Calculations on Ca2Mg17 in R-3m with DFT-PBEsol yield a volume of 24.7 Å³ per atom.
With DFT (r2SCAN), we obtain for CaMg2Pd2 in I4/mmm a width of the hyperbolic range of photon energy of 0.00 eV, a chroma C* of 10, a lightness L* of 86, a redness a* of 2, a yellowness b* of 10 and a least plasma energy over polarisations of 5.29 eV.
Calculations on Mg4AgAu2Bi in P4/mmm with DFT (r2SCAN) yield a net magnetic moment of 0.00 μB per atom.
With DFT (r2SCAN), we obtain for K2Lu3Zn6Ge4 in P-3m1 a volume of 22.1 Å³ per atom.
With r2SCAN+D4, we obtain for YScBr6 in R3 a density of 3.87 g/cm³ and an energy above competing phases of 4 meV/atom.
With DFT (r2SCAN), we obtain for MgZnF4 in P21/c a shear modulus of 45 GPa and a Young's modulus of 120 GPa.
Calculations on ZnGa4As4Te in Imm2 with DFT (r2SCAN) yield a volume of 23.8 Å³ per atom.
Calculations on Ba2ZrS4 in Cmce (temperature: 300) with Boltzmann equation in PET-MAD, on a structure that the potential relaxed and DFT didn't yield a mean lattice thermal conductivity at 300 K by the Boltzmann equation in a learned potential of 1.16 W/(m K), a lattice thermal conductivity in its best direction at 300 K by the Boltzmann equation in a learned potential of 1.44 W/(m K), a lattice thermal conductivity in its worst direction at 300 K by the Boltzmann equation in a learned potential of 0.74 W/(m K), a ratio of the best direction's lattice thermal conductivity to the worst's at 300 K by the Boltzmann equation in a learned potential of 1.93, a mean lattice thermal conductivity with one isotope of each element at 300 K by the Boltzmann equation in a learned potential of 1.17 W/(m K) and a mean width of the phonons, as a share of their frequency, at 300 K by the Boltzmann equation in a learned potential of 7.5 %.
With DFT-PBEsol, we obtain for NaMgBO3 in C2/c a volume of 10.0 Å³ per atom. In the lab, it shows a volume of 10.02 Å³/atom (295 K, diffraction).
Calculations on BaTl5 in P6/mmm (wavelength: 250, thickness: 10) with DFT-PBEsol yield a yellowness b* of 0.00, a chroma C* of 2, a share of sunlight that a flat surface absorbs of 24 %, a transmittance of daylight through a film 10 nm thick of 26 %, a width of the hyperbolic range of photon energy of 0.00 eV and a contrast of the reflectance between polarisations at 250 nm of 12 points.
Calculations on Li2HfN2 in P-3m1 with hybrid DFT (HSE06) yield a computed band gap of 2.95 eV.
Calculations on Chevrel-phase YMo6S8 with DFT (r2SCAN) yield a density of 5.60 g/cm³, an energy above competing phases of -29 meV/atom, a cohesive energy of 5.17 eV/atom and a states at Fermi level of 0.37 per eV per atom.
With r2SCAN+rVV10, we obtain for Ca5Au4Te3 in P-3m1 a volume of 27.6 Å³ per atom.
Calculations on chalcopyrite ZnGeP2 in I-42d with DFT (r2SCAN) yield a computed Kane energy of the transition across the least direct gap of 0.00 eV and a computed height of the onset of absorption above the band gap of 0.54 eV.
With phonons alone in r2SCAN, at 300 K, we obtain for NaSrAg2As2 in P-3m1 a mean free path of electrons at 300 K in r2SCAN of 11.6 nm.
Calculations on Li2AuGe in F-43m with DFT (r2SCAN) yield a formation energy of -0.50 eV per atom.